Computed values

IrCo3Ni2 [Amm2]
functional: HSE12s
remark: doubtful: the cell isn't fully relaxed
volume: 13 Å³ per atom

rhombohedral sulphur [R-3], -0.75% biaxial strain in the (11-20) plane
functional: r²SCAN+D3(BJ)
volume: 23 Å³ per atom
measured: unstrained S (R-3): volume = 23.56 Å³/atom (183 K, diffraction)

FePt [Pm-3m]
functional: EAM (force field)
remark: not the ground state
volume: 12 Å³ per atom
measured: FePt (P4/mmm): volume = 13.80 Å³/atom (diffraction)

KPN2 [Fd-3m]
functional: DFT-PBEsol
volume: 13 Å³ per atom

C6H10Cl4N4Pd [P-1], at 1.5 GPa
functional: PET-OMAD-S+D3(BJ) (machine-learned potential)
volume: 11 Å³ per atom

RuFe3Cd4 [P4/mmm]
functional: DFT-HSE06
remark: doubtful: the cell isn't fully relaxed
volume: 17 Å³ per atom

Sr3Ru2Se7 [I4/mmm]
functional: MACE-MPA-0 (machine-learned potential)
remark: doubtful: it relaxed to a cell whose proportions differ from the given one's by over 8%
volume: 25 Å³ per atom

InSnCu2 [P-3m1], P-3m1 order with 50% unlike pairs
functional: PET-OMat-S (machine-learned potential)
volume: 19 Å³ per atom

Hf3Zr3Ru4Ir2 [P4/mmm]
functional: DFT-HSE06
volume: 17 Å³ per atom

CuAgHgSnTe4 [I-4], +0.75% biaxial strain in the (001) plane
functional: SevenNet-0 (machine-learned potential)
volume: 33 Å³ per atom

UPdSb [P63/mmc]
functional: DFT-PBEsol
remark: doubtful: this method may have relaxed the cell to another structure than the given one
volume: 20 Å³ per atom

Fr2AsOF5 [I4mm], -1.6% uniaxial strain along [110]
functional: DFT-r2SCAN
volume: 22 Å³ per atom

half-Heusler LiInSn [F-43m]
functional: optB88-vdW
volume: 27 Å³ per atom
measured: volume = 24.80 Å³/atom (diffraction)

Cd4SeTeS2 [Amm2]
functional: Stillinger-Weber (force field)
volume: 28 Å³ per atom

LaCrCl2F4 [I4/mmm], no spin
functional: DFT-r2SCAN
volume: 23 Å³ per atom

Ba3Ni2O6 [I4/mmm], -1.6% biaxial strain in the (100) plane
functional: MACE-MPA-0 (machine-learned potential)
volume: 16 Å³ per atom

BeHg2Te3 [Cmc21]
functional: PET-OMAD-S+D3(BJ) (machine-learned potential)
volume: 28 Å³ per atom

C5H5NO [P41212], at 2 GPa
functional: HSE06+D3
volume: 8 Å³ per atom
measured: C5H5NO (P41212) at ambient pressure: volume = 8.82 Å³/atom (295 K, diffraction)

LaOs2Hg2C [P4/mmm]
functional: DFT (LDA)
volume: 18 Å³ per atom

Zr6PdBi2 [P-62m]
functional: DFT-HSE06
volume: 23 Å³ per atom

Ta2SnTe3S3 [Cm]
functional: rev-vdW-DF2
volume: 25 Å³ per atom

Li2UTe3 [C2/m]
functional: DFT-PBEsol
volume: 27 Å³ per atom

Pb3SnS4 [Cmmm], at 4.5 GPa
functional: DFT-PBEsol
volume: 24 Å³ per atom

Zn2SnGeP4 [P1]
functional: DFT-r2SCAN
volume: 21 Å³ per atom

C10H8I2N2Pt [C2/c]
functional: r²SCAN+D3(BJ)
volume: 13 Å³ per atom
measured: volume = 13.24 Å³/atom (295 K, diffraction)

Ca2HfSc3Ir4 [C222]
functional: DFT-PBEsol
volume: 21 Å³ per atom

MgPbP2 [I-42d], +0.8% uniaxial strain along [001]
functional: DFT-PBEsol
volume: 26 Å³ per atom

Cs2K4I5Br [Amm2]
functional: DFT-r2SCAN
volume: 49 Å³ per atom

Ru8Cu [I4/mmm]
functional: PET-OMat-S (machine-learned potential)
volume: 14 Å³ per atom

C14H14N4O6 [P-1], at 1.5 GPa
functional: rVV10
volume: 8 Å³ per atom
measured: C14H14N4O6 (P-1) at ambient pressure: volume = 9.58 Å³/atom (150 K, diffraction)

Mn2Nb5 [I4/mmm]
functional: DFT-r2SCAN
volume: 17 Å³ per atom

V4IrNi3 [R-3m], at 6 GPa
functional: DFT-PBEsol
volume: 12 Å³ per atom